## C14 Laves phase NbFe2 (space group P63/mmc)
r2SCAN+D4 results
magnetic moment: 1.47 μB per atom

## galaxite (manganese aluminum oxide)
r2SCAN+rVV10 results
remark: in its own antiferromagnetic order
magnetic moment: 0.00 μB per atom

## jamesonite Pb4FeSb6S14
r2SCAN+D3 results
remark: D3 may have made this false; in its own antiferromagnetic order
magnetic moment: 0.00 μB per atom

## Ni3Si (space group Pm-3m)
B3LYP results
magnetic moment: 0.00 μB per atom

## Mn2Mo3O8 (space group P63mc)
r2SCANh results
magnetic moment: 0.00 μB per atom

## pyrite-type NiSe2 (space group Pa-3)
HSEsol results
remark: in its own antiferromagnetic order
magnetic moment: 0.00 μB per atom

## clinopyroxene LiCrGe2O6 (space group P21/c)
PBE+U results
magnetic moment: 0.30 μB per atom

## copper iron diselenide (CuFeSe2) (space group P-42m)
revPBE results
remark: in its own antiferromagnetic order
magnetic moment: 0.00 μB per atom

## LiEuPSe4 (space group Ama2)
vdW-DF3-opt2 results
remark: in its own antiferromagnetic order
magnetic moment: 0.00 μB per atom

## hcp Ho (space group P63/mmc)
GGA-PBE results
remark: 4f moments left out
magnetic moment: 0.00 μB per atom
observed: saturation moment per atom = 10.3 μB (observed saturation moment)

## MnSiO3 (space group P21/c)
revPBE+D3 results
remark: D3 may have made this false; in its own antiferromagnetic order
magnetic moment: 0.00 μB per atom

## rock-salt chromium mononitride (space group Fm-3m)
rev-vdW-DF2 results
remark: in its own antiferromagnetic order
magnetic moment: 0.00 μB per atom

## C15 GdRh2
r2SCAN0 results
magnetic moment: 2.27 μB per atom
observed: saturation moment per atom = 2.27 μB (cubic Laves)

## Heusler Ni2NbAl
GGA-PBE results
magnetic moment: 0.00 μB per atom

## VCo3 (space group P63/mmc)
r²SCAN results
magnetic moment: 0.47 μB per atom

## NaCeP2Se6 (space group P21/c)
SCAN results
remark: in its own antiferromagnetic order
magnetic moment: 0.00 μB per atom

## molybdenum(V) fluoride (MoF5) (space group C2/m)
HSE06+D3 results
remark: D3 may have made this false
magnetic moment: 0.00 μB per atom

## cubic Laves phase cerium dialuminide
GGA-PBE results
magnetic moment: 0.30 μB per atom

## barium manganese tetrafluoride (BaMnF4) (space group Cmc21)
GGA-PBEsol results
remark: in its own antiferromagnetic order
magnetic moment: 0.00 μB per atom

## CsCeCdSe3 (space group Cmcm)
r2SCAN0 results
remark: in its own antiferromagnetic order
magnetic moment: 0.00 μB per atom

## molybdenum(III) bromide (MoBr3) (space group Pmmn)
HSE06+D3 results
remark: in its own antiferromagnetic order
magnetic moment: 0.00 μB per atom

## CeIr2 (space group Fd-3m)
r2SCANh results
magnetic moment: 0.30 μB per atom

## EuTiO3 (space group Pm-3m)
revPBE+D3 results
remark: in its own antiferromagnetic order
magnetic moment: 0.00 μB per atom
observed: EuTiO3 (I4/mcm): saturation moment per atom = 1.386 μB (powder, in a saturating field, 1.3 K, saturation magnetisation above 1.4 T)

## molybdenum(II) iodide (MoI2) (space group Cmce)
rev-vdW-DF2 results
magnetic moment: 0.00 μB per atom